DFT results

* tetragonal Ti₃Ta₂Al₁₁ (space group P4mm, tetragonal): PET-MAD-S 1.6 (machine-learned potential) ΔEf -0.38 eV/atom
* GaAl2Sb3 (space group I-4m2): DFT-r2SCAN hole effective mass mh* harmonically averaged over directions 0.157 m0
* rock-salt germanium(II) telluride: DFT-PBEsol GH 46.34 GPa, Young's modulus E in the Hill approximation 109.2 GPa, elastic constant C11 175.7 GPa, elastic constant C12 -3.14 GPa, elastic constant C44 28.87 GPa; vs experimental value: GeTe (R3m): shear modulus = 20 GPa (resonant ultrasound spectroscopy at room temperature), Young's modulus = 50.9 GPa (resonant ultrasound spectroscopy at room temperature)
* rhombohedral ordered Mg₀.₆Zn₀.₄O (space group R3̄m, rhombohedral), at p = 4 GPa: PBE+U conduction-band effective mass 0.32 m0
* monoclinic RhCo₄Ni (space group Cm, monoclinic), biaxially strained by +3% in the (001) plane: DFT-PBE cell volume per atom 11.9 Å³ per atom
* tetragonal ScYAl₂O₆ (space group P4/mmm, tetragonal): r²SCAN+rVV10 conduction-band effective mass 0.72 m0
* monoclinic ordered Mg₀.₂₅Cd₀.₅Zn₀.₂₅S (space group Pm, monoclinic), biaxially strained by +1.2% in the (001) plane: PET-OMat-S (machine-learned potential) strain energy 1.920 meV atom⁻¹, average in-plane stress (tensile positive) 1.052 GPa
* trigonal ordered Ge₀.₈₇₅Si₀.₁₂₅ (space group P3m1, trigonal), ε_[112̄0] = -1.5%, uniaxial: DFT-PBEsol cell volume per atom 22.3 Å³ per atom
* monoclinic C₂Si₃ (space group Cm, monoclinic), ε_[100] = -2.4%, uniaxial: DFT-PBEsol theoretical electronic band gap 0.00 eV
* orthorhombic B₂NP (space group Pmm2, orthorhombic), at p = 0.5 GPa: GFN1-xTB (tight binding) (remark: doubtful) conduction-band effective mass 0.53 m0
* InAl2N3 (space group Cmc21), -1.5% uniaxial strain along [001]: DFT-r2SCAN (remark: doubtful) hole effective mass mh* harmonically averaged over directions 0.787 m0
* hexagonal ZrVZn (space group P6̄2c, hexagonal): DFT-PBE ΔEf 0.04 eV/atom
* orthorhombic WMoIrPt (space group Pmm2, orthorhombic), ε_[001] = -1%, uniaxial: DFT-PBE DOS near EF (about ±0.2 eV) 0.523 states/eV per atom, average vF 5.169 10⁵ m/s, strain energy 2.200 meV atom⁻¹, uniaxial stress σ (positive in tension) -4.854 GPa
* tetragonal Sr₂HfNbO₆ (space group P4/mmm, tetragonal), ε_[110] = +0.75%, uniaxial: DFT-PBE cell volume per atom 13.9 Å³ per atom
* KInP2S7 (space group C2), +1.5% biaxial strain in the (010) plane: DFT-PBEsol cell volume per atom 25.3 Å³ per atom; vs experimental value: unstrained KInP2S7 (C2): volume = 24.74 Å³/atom (diffraction)
* cubic sodium metatantalate, applied [110]–[001] shear of +3%: DFT (LDA) conduction-band effective mass 0.38 m0
* orthorhombic CoNiSi₂ (space group Pmc2₁, orthorhombic), biaxially strained by +1.5% in the (010) plane: GFN1-xTB (tight binding) strain energy 3.958 meV atom⁻¹, average in-plane stress (tensile positive) 2.901 GPa
* tetragonal La₆PbSn (space group P4/mmm, tetragonal): SevenNet-l3i5 (machine-learned potential) cell volume per atom 32.4 Å³ per atom
* trigonal TaRe₂SnSe₃S₅ (space group P3m1, trigonal): PBE+D3(BJ) magnetic moment 0.02 μB per atom
* trigonal Hf₂Ti₂AlN₃ (space group P3̄m1, trigonal), biaxially strained by -0.75% in the (0001) plane: DFT-PBEsol DOS near EF (about ±0.4 eV) 0.286 states/eV per atom, strain energy 2.027 meV atom⁻¹, average in-plane stress (tensile positive) -3.288 GPa
* tetragonal YNbO₄ (yttrium orthoniobate) (space group P4̄m2, tetragonal): AM05 hole effective mass mh* harmonically averaged over directions 1.386 m0
* tetragonal Rb₂CsScF₆ (space group I4/m, tetragonal), biaxially strained by +2.4% in the (110) plane: DFT-PBEsol strain energy 3.783 meV atom⁻¹, average in-plane stress (tensile positive) 1.393 GPa
* hexagonal CoAg₂Cu (space group P6̄m2, hexagonal), biaxially strained by +0.5% in the (0001) plane: WC theoretical electronic band gap 0.00 eV
* MoRu2Co (space group P-6m2): DFT-PBEsol orientationally averaged ρλ figure of merit 5.768 10⁻¹⁶ Ω m², ρλ figure of merit for basal-plane transport 5.583 10⁻¹⁶ Ω m², ρ0 × λ (∥ c) 6.178 10⁻¹⁶ Ω m²